Crystal	Space group	Case	Theory	Remark	Result	lab value
Au1 Hg1 S1	C2/m	-	DFT-PBEsol	-	harmonic mean of the directional hole effective masses 0.202 m₀	-
P2 Pd8 Zn3(110) surface	Cmmm	13.0 Å film	DFT-r2SCAN	-	surface energy γ 1.0 J m⁻²	-
CuAu-type CuInS₂	-	-	DFT-HSE06	-	computed largest E_g near the Fermi energy 1.163 eV; computed HOMO-LUMO gap 1.163 eV	CuInS2 (I-42d): band gap = 1.5 eV (optical absorption and thermoreflectance)
Cu3 Pd3 Pt1(101̄1) surface	R3̄	11.0 Å film	EAM (force field)	-	surface energy γ 2.1 J m⁻²	-
NbMnRu2	C2/m	-	SevenNet-l3i5 (machine-learned potential)	-	volume 15 Å³ per atom	-
Al1 Cu1 Hf1 Ir1(110) surface	F4̄3m	6.6 Å film	DFT-PBEsol	doubtful	average DOS within approximately ±0.2 eV of the Fermi level 0.577 states/eV per atom	-
Cu1 Ge1 Zr1	P4/nmm	-	PET-OMat-S (machine-learned potential)	-	volume 17 Å³ per atom	-
Ag5 Ba6 Ga1	C2/m	In dopant on an Ag site (In_Ag) (site 3 of 3), 1 in 10	DFT-PBEsol	-	substitutional energy -0.5 eV	-
Ag4Zn5	I4/mmm	In substituting for Zn (next to 4 Ag and 8 Zn), 1 in 15	DFT-r2SCAN	-	substitutional energy 0.4 eV	-
Ag1 Cu1 In8 Ni2(110) surface	P422	9.3 Å film	DFT-r2SCAN	-	electron work function 4.5 eV	-
Al1 Ga1 Mg1 Se2 Te2	P1	S dopant on a Se site (S_Se) (site 2 of 2), 25% S	evGW0@r2SCAN	-	computed largest E_g near the Fermi energy 3.252 eV; computed HOMO-LUMO gap 3.252 eV	-
Fe4 Rh1 Zr5(101) surface	P4/mmm	12.4 Å film	DFT-r2SCAN	-	total magnetic moment per atom 0.4 μB per atom	-
Ag3Co3Al2	Pm	-	DFT-PBEsol	-	average DOS within approximately ±0.4 eV of the Fermi level 0.863 states/eV per atom; spin polarisation of the electronic states near the Fermi level -54.06 %; maximum local spin moment 1.622 μ_B	-
C1 Cs1 O3	R3̄c	-	MACE-MPA-0 (machine-learned potential)	doubtful: it relaxed to a cell whose proportions differ from the given one's by over 8%	G_H 4.97 GPa; Hill-averaged Young's modulus 13.76 GPa; elastic stiffness constant C11 27.44 GPa; elastic stiffness constant C12 14.21 GPa; elastic stiffness constant C13 16.09 GPa; elastic stiffness constant C33 29.05 GPa	-
Ti1 W2	I4/mmm	neutral vacant Ti site (Va_Ti), 27-atom cell	DFT-PBEsol	-	average DOS within approximately ±0.4 eV of the Fermi level 0.982 states/eV per atom	-
Al2 Ba1 La1 O6	Fm3̄m	neutral vacant O site (Va_O), 40-atom cell	DFT-PBEsol	-	average DOS within approximately ±0.4 eV of the Fermi level 0.499 states/eV per atom	-
Ge3 I2 S2	C2/m	isolated sheet, 2 layers	r2SCAN+rVV10	doubtful	harmonic mean of the directional hole effective masses 0.138 m₀	-
InGa3Al4SbAs7	P1	-	DFT-HSE06	-	formation energy from the elements -0.5 eV per atom	-
C2 Nb1 Sc1	P6₃/mmc	-	DFT-r2SCAN	-	average DOS within approximately ±0.2 eV of the Fermi level 0.171 states/eV per atom	-
Mo2 N3 Ti2	I4/mmm	-	DFT-r2SCAN	-	volume 11 Å³ per atom	-
Nb2 V1 W1(110) surface	Fm3̄m	4.5 Å film	DFT-r2SCAN	-	surface energy γ 2.6 J m⁻²	-
SnGeSi14	Cm	neutral Cu interstitial, 48-atom cell, from the pure elements	DFT-PBEsol	-	formation energy E_f 1.2 eV	-
ordered LiBr₀.₅I₀.₅(110) surface	I4̄2d	4.3 Å film	DFT-HSE06	-	EA 1.8 eV	-
Au3 Cu1 Ni2 Sn6	P3̄m1	neutral Cu antisite on the Sn site (Cu_Sn) (site 2 of 3), 36-atom cell, from the pure elements	SOGGA	doubtful: it includes the strain energy of another functional's geometry	formation energy E_f 1.7 eV	-